DFT results

Within DFT (PBEsol), ZnTlAlSe2STe [P1] is found to have a bulk modulus B0 of 36 GPa.
tetragonal CuMoRh2 [No. 139] was studied in MACE-MPA-0 (machine-learned potential), where its elastic stiffness coefficient c44 equals 128.1 GPa, its Hill-averaged Poisson ratio equals 0.310, its speed of sound (longitudinal, polycrystalline) equals 5.919 km/s, its isotropic aggregate VS equals 3.104 km/s and its θD from elastic constants equals 430.2 K.
Within DFT (r2SCAN), FeB-type manganese monoboride (ε_biax = +1% in the (100) plane) is found to have a V/N of 8.4 A^3/atom. Experiment gives unstrained MnB (Pnma) a volume of 8.59 Å³/atom (300 K, diffraction).
Within DFT (r2SCAN), rhombohedral GeHfO3 [No. 160] is found to have a density of 7.061 g cm⁻³, a mean nearest-neighbour distance of 1.977 angstrom, an a-axis length of 5.780 angstrom, a lattice parameter c of 7.294 angstrom and an average distance from the Ge site to its 3 nearest neighbors of 1.969 angstrom.
Within hybrid DFT (HSE06), Zn2NF [I41/amd] is found to have a theoretical bandgap energy of 1.66 eV. When Zn2NF (phase not stated) is measured, the band gap is 2.8 eV.
Within hybrid DFT (HSE06), cadmium silicon phosphide chalcopyrite (+0.5% [100] uniaxial strain) is found to have a theoretical bandgap energy of 2.00 eV. Experiment gives unstrained CdSiP2 (chalcopyrite, I-42d) a band gap of 2.1 eV (300 K).
Within hybrid DFT (HSE06), trigonal AlAs3Ga3P [No. 156] (ε_biax = +1% in the (0001) plane) is found to have a V/N of 22.7 A^3/atom.
tetragonal Mg2NiSc2 [No. 139] (+2% (001) biaxial strain, out-of-plane dimension fixed) was studied in DFT (PBEsol) (remark: without LO-TO splitting), where its highest phonon wavenumber at q = 0 (without LO–TO splitting) equals 265 cm-1.